[PBEsol] MnAl [Pm-3m], Ir substituting for Mn, 1 in 16: cell parameter a = 2.920 angstrom, average distance from the dopant site to its 8 nearest neighbors = 2.531 angstrom, volumetric strain based on volume per atom = 0.659 %
[r²SCAN] gold copper indium telluride AuCuIn2Te4 [I-42m], Zn at the In position, on 1 of 8 sublattice sites: cell parameter a = 6.328 angstrom, lattice parameter c = 12.49 angstrom, average distance from the dopant site to its 4 nearest neighbors = 2.669 angstrom, volumetric strain based on volume per atom = -1.942 %
[PBEsol] niobium sulfide NbS [P-6m2], Fe at the Nb position, doped with 25% iron: cell parameter a = 3.225 angstrom, lattice parameter c = 3.258 angstrom, average distance from the dopant site to its 6 nearest neighbors = 2.414 angstrom, volumetric strain based on volume per atom = -2.983 %
[r²SCAN] PdAsS [P2_13]: cell parameter a = 5.991 angstrom; vs observed: a = 5.951 Å (diffraction)
[HSE06] Mg2SeTe [Cm], Ga at the Mg position (site 4 of 4), on 1 of 16 sublattice sites: cell parameter a = 14.54 angstrom, lattice parameter b = 4.415 angstrom, lattice parameter c = 7.591 angstrom, average distance from the dopant site to its 4 nearest neighbors = 2.705 angstrom, volumetric strain based on volume per atom = 0.498 %
[r²SCAN] Sn5Ge3Si4 [Pm], In substituting for Sn (site 5 of 5), 1 in 10: cell parameter a = 7.379 angstrom, lattice parameter b = 4.121 angstrom, lattice parameter c = 10.41 angstrom, average distance from the dopant site to its 4 nearest neighbors = 2.668 angstrom, volumetric strain based on volume per atom = -0.416 %
[r²SCAN] niobium aluminum carbide Nb4AlC3 [P6_3/mmc], Mo at the Nb position (3-fold site), doped with 12.5% molybdenum: cell parameter a = 3.137 angstrom, lattice parameter c = 24.11 angstrom, average distance from the dopant site to its 3 nearest neighbors = 2.093 angstrom, volumetric strain based on volume per atom = -1.003 %
[r²SCAN] Mo-Ru-Pt-Al compound Mo5RuPtAl [Pmm2], Ag at the Pt position, on 1 of 4 sublattice sites: cell parameter a = 4.921 angstrom, lattice parameter b = 4.955 angstrom, lattice parameter c = 4.969 angstrom, average distance from the dopant site to its 12 nearest neighbors = 2.804 angstrom, volumetric strain based on volume per atom = 0.296 %
[r²SCAN] Sc-Pt-Ag-Zn compound Sc4Pt2AgZn [R-3m]: cell parameter a = 4.690 angstrom, lattice parameter c = 23.02 angstrom
[r²SCAN] cadmium zinc selenide Cd3ZnSe4 [P-43m], Li at the Zn position, on 1 of 4 sublattice sites: cell parameter a = 6.024 angstrom, average distance from the dopant site to its 4 nearest neighbors = 2.537 angstrom, volumetric strain based on volume per atom = 0.092 %
[r²SCAN] A15 AuTa3 [Pm-3n]: cell parameter a = 5.209 angstrom; vs observed: a = 5.224 Å (A15)
[r²SCAN] stannite-type SnZnCu2Se4, Pd at the Sn position, on 1 of 4 sublattice sites: cell parameter a = 5.695 angstrom, lattice parameter c = 11.19 angstrom, average distance from the dopant site to its 4 nearest neighbors = 2.459 angstrom, volumetric strain based on volume per atom = -1.889 %